Simulation summary

formula; space group; case; method; result; observed
ZrSeTe; I212121; +1% uniaxial strain along [010], other dimensions held; evGW0@r2SCAN; "optical absorption threshold at 10 per micron 2.846 eV; 589 nm reflectivity 21.44 %; RI at 589 nm 2.725; optical constant k at λ = 589 nm 0.000; RI at 193 nm 1.461; optical constant k at λ = 193 nm 1.509"; -
TeSe3O8; Pm, monoclinic; -1% uniaxial strain along [010]; HSE06+D3(BJ); "optical absorption threshold at 10 per micron 5.189 eV; 589 nm reflectivity 12.47 %; RI at 589 nm 2.092; optical constant k at λ = 589 nm 0.000; RI at 193 nm 2.524; optical constant k at λ = 193 nm 1.242"; -
AgHgS; Ima2; -; TPSSh; "optical absorption threshold at 10 per micron 2.167 eV; 589 nm reflectivity 34.30 %; RI at 589 nm 3.793; optical constant k at λ = 589 nm 0.345; RI at 193 nm 1.673; optical constant k at λ = 193 nm 1.738"; -
LaAlSiO5; C2/c, monoclinic; -; r²SCAN; "optical absorption threshold at 10 per micron 5.989 eV; 589 nm reflectivity 9.179 %; RI at 589 nm 1.869; optical constant k at λ = 589 nm 0.000; RI at 193 nm 2.308; optical constant k at λ = 193 nm 0.198"; -
MgTe; P42/mnm; -0.5% uniaxial strain along [100]; r²SCAN; "optical absorption threshold at 10 per micron 3.885 eV; 589 nm reflectivity 16.85 %; RI at 589 nm 2.392; optical constant k at λ = 589 nm 0.000; RI at 193 nm 1.782; optical constant k at λ = 193 nm 2.232"; -
PbMg2Cl6; P-31m, trigonal; +3.38% shear strain between [1-100] and [11-20]; HSE12s; "optical absorption threshold at 10 per micron 5.321 eV; 589 nm reflectivity 9.282 %; RI at 589 nm 1.876; optical constant k at λ = 589 nm 0.000; RI at 193 nm 2.510; optical constant k at λ = 193 nm 0.880"; -
cubic antiperovskite Ca3GeO; Pm-3m; -; mTASK; "optical absorption threshold at 10 per micron 1.661 eV; 589 nm reflectivity 28.79 %; RI at 589 nm 3.081; optical constant k at λ = 589 nm 0.807; RI at 193 nm 0.980; optical constant k at λ = 193 nm 1.820"; -
Cs2CdAsH; P2_1/m, monoclinic; -; GGA-PBEsol; "optical absorption threshold at 10 per micron 1.743 eV; 589 nm reflectivity 32.04 %; RI at 589 nm 3.258; optical constant k at λ = 589 nm 1.023; RI at 193 nm 1.168; optical constant k at λ = 193 nm 1.132"; -
InSnO3; P-31m, trigonal; -2.4% biaxial strain in the (0001) plane, other dimensions held; HSE; "optical absorption threshold at 10 per micron 4.038 eV; 589 nm reflectivity 10.86 %; RI at 589 nm 1.983; optical constant k at λ = 589 nm 0.000; RI at 193 nm 1.816; optical constant k at λ = 193 nm 0.890"; -
ZnInAsSe; R3m, rhombohedral; +1.5% biaxial strain in the (0001) plane; GGA-PBEsol; "optical absorption threshold at 10 per micron 1.795 eV; 589 nm reflectivity 36.30 %; RI at 589 nm 3.867; optical constant k at λ = 589 nm 0.772; RI at 193 nm 1.413; optical constant k at λ = 193 nm 2.319"; -
SrTa2O6; P4/mmm; +1% biaxial strain in the (001) plane; HSE; "optical absorption threshold at 10 per micron 4.780 eV; 589 nm reflectivity 12.20 %; RI at 589 nm 2.073; optical constant k at λ = 589 nm 0.000; RI at 193 nm 2.306; optical constant k at λ = 193 nm 1.067"; -
SrAsH; R3m; +1.5% biaxial strain in the (0001) plane, other dimensions held; r²SCAN; "optical absorption threshold at 10 per micron 2.240 eV; 589 nm reflectivity 28.23 %; RI at 589 nm 3.256; optical constant k at λ = 589 nm 0.181; RI at 193 nm 1.762; optical constant k at λ = 193 nm 1.784"; -
LiGaS2; I-42d, tetragonal; -; GGA-PBEsol; "optical absorption threshold at 10 per micron 3.583 eV; 589 nm reflectivity 18.69 %; RI at 589 nm 2.523; optical constant k at λ = 589 nm 0.000; RI at 193 nm 2.277; optical constant k at λ = 193 nm 1.724"; -
Cu2BiInSe4; I-42m, tetragonal; -; GGA-PBEsol; "optical absorption threshold at 10 per micron 1.189 eV; 589 nm reflectivity 39.06 %; RI at 589 nm 3.586; optical constant k at λ = 589 nm 1.584; RI at 193 nm 1.563; optical constant k at λ = 193 nm 1.708"; -
YScCu2Te4; P2/m, monoclinic; -; mBJ; "optical absorption threshold at 10 per micron 1.529 eV; 589 nm reflectivity 37.92 %; RI at 589 nm 3.505; optical constant k at λ = 589 nm 1.513; RI at 193 nm 1.706; optical constant k at λ = 193 nm 1.774"; -
Sr2BaAsPO8; R3m, rhombohedral; -; r²SCAN; "optical absorption threshold at 10 per micron 6.343 eV; 589 nm reflectivity 8.347 %; RI at 589 nm 1.813; optical constant k at λ = 589 nm 0.000; RI at 193 nm 2.275; optical constant k at λ = 193 nm 0.173"; -
Ba2Bi2O7; C2/m; -; HSE; "optical absorption threshold at 10 per micron 3.173 eV; 589 nm reflectivity 11.47 %; RI at 589 nm 2.025; optical constant k at λ = 589 nm 0.000; RI at 193 nm 1.855; optical constant k at λ = 193 nm 0.546"; -
Cu2MoSe4; I-42m, tetragonal; +2.4% shear strain between [100] and [001]; HSE; "optical absorption threshold at 10 per micron 2.137 eV; 589 nm reflectivity 36.93 %; RI at 589 nm 4.062; optical constant k at λ = 589 nm 0.369; RI at 193 nm 1.648; optical constant k at λ = 193 nm 1.545"; -
chalcopyrite AgAlSe2; I-42d; -1.6% uniaxial strain along [110]; r²SCAN; "optical absorption threshold at 10 per micron 3.290 eV; 589 nm reflectivity 21.83 %; RI at 589 nm 2.749; optical constant k at λ = 589 nm 0.109; RI at 193 nm 2.502; optical constant k at λ = 193 nm 1.587"; unstrained AgAlSe2 (chalcopyrite, I-42d): refractive index 2.47
Ta2O5; C2/m, monoclinic; -; TPSSh; "optical absorption threshold at 10 per micron 4.833 eV; 589 nm reflectivity 10.23 %; RI at 589 nm 1.940; optical constant k at λ = 589 nm 0.000; RI at 193 nm 2.233; optical constant k at λ = 193 nm 0.621"; Ta2O5 (phase not stated): refractive index 2.28 (at 400 nm)
ScHSSe; Cmc2_1, orthorhombic; -; MN15-L; "optical absorption threshold at 10 per micron 2.848 eV; 589 nm reflectivity 19.47 %; RI at 589 nm 2.580; optical constant k at λ = 589 nm 0.002; RI at 193 nm 1.724; optical constant k at λ = 193 nm 1.274"; -
cubic SrTiO3; Pm-3m; +4.5% shear strain between [001] and [110]; GGA-PBEsol; "optical absorption threshold at 10 per micron 2.583 eV; RI at 589 nm 2.927; optical constant k at λ = 589 nm 0.051; RI at 193 nm 1.939"; unstrained SrTiO3 (cubic perovskite, Pm-3m): refractive index 2.38 (at 633 nm, 298 K)
SO2; Aea2, orthorhombic; +1.6% uniaxial strain along [100]; B1WC; "optical absorption threshold at 10 per micron 5.209 eV; 589 nm reflectivity 6.186 %; RI at 589 nm 1.662; optical constant k at λ = 589 nm 0.000; RI at 193 nm 2.223; optical constant k at λ = 193 nm 0.521"; SO2 (Aea2): refractive index 1.48 (film, at 670 nm, 85 K, two-angle laser interferometry)
In4GaB2P7; Imm2, orthorhombic; +1% biaxial strain in the (010) plane; r²SCAN; "optical absorption threshold at 10 per micron 2.322 eV; 589 nm reflectivity 34.55 %; RI at 589 nm 3.824; optical constant k at λ = 589 nm 0.314; RI at 193 nm 1.477; optical constant k at λ = 193 nm 2.704"; -